Formula & Symmetry & System & experiment & Functional & Remark & Result \\
\hline
Mg3ZnO4 & R-3m & +1.6% uniaxial strain along [1-100] & - & DFT-PBEsol & - & frequency of the lowest Γ-point optical mode (negative values denote imaginary frequencies) 116.8 cm⁻¹; direction-averaged lattice contribution to the thermal conductivity at 300 K 10.17 W/m·K; in-plane (⊥ c) lattice thermal conductivity at 300 K 12.65 W/m·K; κ$_L$ along the c axis at 300 K 5.205 W/m·K; isotopically pure lattice thermal conductivity κ$_{pure}$ at 300 K, averaged over x, y and z 10.55 W/m·K \\
TiAl & Pmma & - & - & DFT-PBEsol & - & volume per atom 15.8 Å³/atom \\
Hf$_3$Si$_2$ & P4/mbm & -1% biaxial strain in the (110) plane & - & hybrid DFT (HSE06) & - & volume per atom 17.8 Å³/atom \\
Hf$_2$NiSi$_2$ & Immm & - & - & DFT-PBEsol & - & frequency of the lowest Γ-point optical mode (negative values denote imaginary frequencies) 127.7 cm⁻¹ \\
Al$_6$PAs$_5$ & P-4m2 & - & - & PET-OMat-S (machine-learned potential) & - & elastic stiffness constant C$_{44}$ 52.51 GPa; Poisson's ratio (Hill) 0.255; empirically estimated Vickers hardness 6.167 GPa; aggregate compressional wave velocity V$_P$ 6.041 km/s; polycrystalline transverse sound velocity 3.464 km/s; θ$_D$ from elastic constants 402.4 K \\
Rb$_3$LaCl$_6$ & R-3 & - & - & r²SCAN+D3(BJ)-ATM & - & volume per atom 37.3 Å³/atom \\
ZnAl$_4$As$_4$Se & R3m & - & - & r²SCAN0 & - & calculated energy gap 3.04 eV \\
Mg$_2$ZnCd$_3$Se$_6$ & P1 & - & - & DFT-PBEsol & doubtful & ε$_∞$ (isotropic average) 6.338; direction-averaged n(0) 2.518 \\
zinc-blende BeS & F-43m & +1% uniaxial strain along [110] & - & HSE06+BSE & - & E$_B$ of the lowest-lying direct exciton 0.337 eV; optical gap (lowest bright exciton) 6.307 eV; n$_{BSE}$(589 nm) 2.497 \\
ScAlCO & R-3m & - & volume 11.55 Å³/atom (293 K, diffraction) & SOGGA11 & - & volume per atom 11.8 Å³/atom \\
Be2Zn2SeS3 & C2 & - & - & BEEF-vdW & - & average electron effective mass 0.30 mₑ \\
Cs$_2$MgGeTe$_4$ & I-42m & - & - & DFT-PBEsol & - & bulk modulus B 17 GPa \\
ScAg3As2O8 & C2/m & at 6 GPa & - & M06-2X & - & calculated energy gap 6.15 eV \\
YScSn$_2$ & Amm2 & - & - & DFT (LDA) & - & volume per atom 24.1 Å³/atom \\
Li$_2$CaOSe & P4/mmm & - & - & DFT-PBEsol & - & static dielectric constant 34.8 \\
Li$_2$ZnGeTe$_4$ & I-42m & - & - & r²SCAN+SOC & - & harmonic average of the effective mass of holes over crystal directions 0.271 mₑ \\
K$_2$S & P4$_2$/mnm & - & K2S (Fm-3m): density 1805 kg/m³ (287 K) & hybrid DFT (HSE06) & - & calculated density 1.488 g/cm³; mean NN distance 3.101 angstrom; unit cell dimension a 7.035 angstrom; lattice constant c 4.973 angstrom; mean distance d$_{avg}$ of the 3 nearest atoms from the K site 3.109 angstrom \\
CuNiO$_2$ & C2/m & -1% biaxial strain in the (001) plane & - & DFT-PBEsol & - & net magnetization 0.25 Bohr magnetons per atom \\
Ti3In & I4/mmm & - & - & hybrid DFT (HSE06) & without LO-TO splitting & highest optical phonon frequency at Γ 283 cm⁻¹ \\
Ir$_4$P$_4$TeSe$_3$ & R3 & - & - & hybrid DFT (HSE06) & - & calculated lowest direct bandgap 2.512 eV \\
PoTeSe4 & P2/m & - & - & r²SCAN+D3(BJ) & - & calculated density 6.329 g/cm³; mean NN distance 2.830 angstrom; unit cell dimension a 6.913 angstrom; lattice constant b 3.999 angstrom; lattice constant c 12.59 angstrom; cell angle beta (conventional cell) 100.3 deg \\
Ca$_2$CuAl$_7$ & P4mm & - & - & DFT-PBEsol & - & intrinsic resistivity at 300 K 13.0 micro-ohm cm \\
HgTlAlSeTe$_3$ & P1 & - & - & r²SCAN+D3(BJ)-ATM & doubtful & average electron effective mass 0.23 mₑ \\
GaBP$_2$ & P-4m2 & +1.6% uniaxial strain along [100] & - & PET-OMat-S (machine-learned potential) & - & volume per atom 16.1 Å³/atom \\